First-principles data

Compound, Space group, Case, Functional, V/N [Å^3/atom], observed
SrSbBr, Fdd2, -, DFT (PBEsol), 33, -
BaSi2, P6/mmm, -, PET-OMat-S (machine-learned potential), 25, volume 26.87 Å³/atom (diffraction)
La2ScTiO6, P4/mmm, -, DFT (PBE), 13, -
ordered AlAs0.5Sb0.5, R3m, (0001)-plane biaxial strain: +1.5%, MACE-MPA-0 (machine-learned potential), 27, -